First-principles data

PdTi2Zn (space group P4/mmm), -2% biaxial strain parallel to (001); PBEsol; lowest q = 0 optical phonon frequency ν_opt (minus sign if imaginary) 104.4 1/cm
TiWRu2 (space group P4/mmm); AM05; average DOS within approximately ±0.2 eV of the Fermi level 0.685 states/eV per atom; Fermi velocity averaged over the Fermi surface 4.740 10⁵ m/s
Mg2MnO8P2 (space group P2_1/c); PBE+U; largest local magnetic moment (spin contribution) 4.660 μ_B
AlB5N6 (space group Cm), +0.8% biaxial strain in the (001) plane; GFN1-xTB (tight binding); theoretical minimum vertical band gap 3.418 eV
GaInSb2 (space group Cm); PBE; cell volume per atom 26.4 Å3/atom
Hf2O9SnSr3 (space group P-3m1), -0.8% biaxial strain parallel to (0001); PBEsol (remark: doubtful); hole eff. mass (directional harmonic avg.) 1.157 m0
Y2ScInN4 (space group Pmmm); PBE; E_f -1.21 eV/atom
CdInAlO4 (space group R3m), at 15 GPa; r2SCAN; theoretical VBM–CBM gap 1.62 eV
CdF4Zn, two-dimensional crystal, uniaxially strained by +3.6% along a shortest lattice vector; HSE06@PBE; E_vac − E_VBM 10.56 eV
51R-CSi, +1% biaxial strain parallel to (0001); PBEsol; cell volume per atom 10.5 Å3/atom [experimental value: unstrained CSi (51-layer polytype, R3m): volume 10.34 Å³/atom (diffraction)]
Y2RhZn (space group P4/mmm), -3% biaxial strain in the (001) plane; PBE (remark: doubtful); Fermi velocity averaged over the Fermi surface 3.464 10⁵ m/s; energy relative to the unstrained structure 13.24 meV per atom
AlAs3Ga2 (space group I-4m2); PBE; theoretical VBM–CBM gap 0.63 eV
Fe4N (space group P-43m); rSCAN; theoretical VBM–CBM gap 0.00 eV
W5MoN6 (space group Imm2); r2SCAN; longest Mo–neighbour distance in the first coordination sphere 2.555 Å
zinc-blende GaN; GFN1-xTB (tight binding); Voigt–Reuss–Hill shear modulus 54.39 GPa; modulus of elasticity (Hill average) 137.4 GPa; energy relative to wurtzite -10.86 meV per atom; ν_H 0.264; Vickers hardness H_V from an empirical formula 8.212 GPa; longitudinal wave speed c_L in a polycrystal 5.610 km s⁻¹ [experimental value: Knoop hardness 1830 kgf/mm² (zincblende); GaN (F-43m): Young's modulus 293 GPa (film, Berkovich nanoindentation); GaN (P63mc): Poisson's ratio 0.183 (298 K); GaN (hexagonal, P63mc): shear modulus 121 GPa (Voigt average of measured single-crystal stiffnesses); GaN (wurtzite, P63mc): longitudinal speed of sound 8 km/s]
MoO5W (space group Pmma); PET-OMat-S (machine-learned potential); lowest q = 0 optical phonon frequency ν_opt (minus sign if imaginary) -68.39 1/cm
Al9Mn3P (space group P6_3/mmc); PBE; cell volume per atom 14.0 Å3/atom
PbSe (space group Cmcm); rev-vdW-DF2; longest Pb–neighbour distance in the first coordination sphere 3.097 Å
HfO4Si (space group P-42_1m), at a pressure of 5 GPa; r2SCAN; lattice parameter a 4.452 Å; unit-cell parameter c 5.935 Å; crystal density 7.640 g/cm³; mean NN distance 1.822 Å; shortest bond length from O to its first coordination sphere 1.771 Å; longest O–neighbour distance in the first coordination sphere 2.037 Å [experimental value: HfO4Si (hafnon, I41/amd) at ambient pressure: density 6.97 g/cm³ (calculated from X-ray cell, synthetic)]
α-cristobalite SiO2 (space group P41212); rigid-ion Morse (force field); cell volume per atom 13.3 Å3/atom [experimental value: volume 14.35 Å³/atom (diffraction)]
CoNi3Si8 (space group C2/m); PBE; average DOS within approximately ±0.4 eV of the Fermi level 0.217 states/eV per atom
Ag2NiSn (space group F-43m), -0.5% uniaxial strain along [001]; PET-MAD-S 1.6 (machine-learned potential); energy relative to the unstrained structure 0.004 meV per atom; applied uniaxial stress (σ > 0 for tension) -0.010 GPa
FeO6Pb2Ta (space group P4/mmm), +0.8% biaxial strain parallel to (001); HSE06 (remark: not the ground state); total magnetic moment per atom 0.50 μB per atom
Bi2SSb2Te5, two-dimensional crystal; r2SCAN+D3(BJ) (remark: doubtful: it includes the strain energy of another functional's geometry); E_f -0.15 eV/atom
Cd2Mg2Te5Zn (space group R3m); r2SCAN; E_f -0.75 eV/atom
Cl2O2W (space group Pmc2_1), -2% [100] uniaxial strain; PBEsol (remark: doubtful); electron effective mass m* 0.66 m0
Ir2O9Sr3V (space group P6_3/mmc); PBE+U; total magnetic moment per atom 0.07 μB per atom
LiNbO3 (space group C2/m), (001) biaxial strain, ε_∥ = +1%, ε_⊥ = 0; PBE; theoretical VBM–CBM gap 3.52 eV [experimental value: unstrained LiNbO3 (trigonal, R3c): band gap 4.0 eV]
HfMoN2 (space group C2/m); WC (remark: doubtful: it includes the strain energy of another functional's geometry); E_f -1.17 eV/atom
PbTe2Zn (space group P-4m2); PBEsol (remark: without LO-TO splitting); highest phonon wavenumber at q = 0 (without LO–TO splitting) 158 1/cm
C2CuFeO6 (space group R-3), -1.5% biaxial strain parallel to (0001); r2SCAN; total magnetic moment per atom 0.10 μB per atom
In2SSe (space group P-6m2); LDA; theoretical VBM–CBM gap 0.24 eV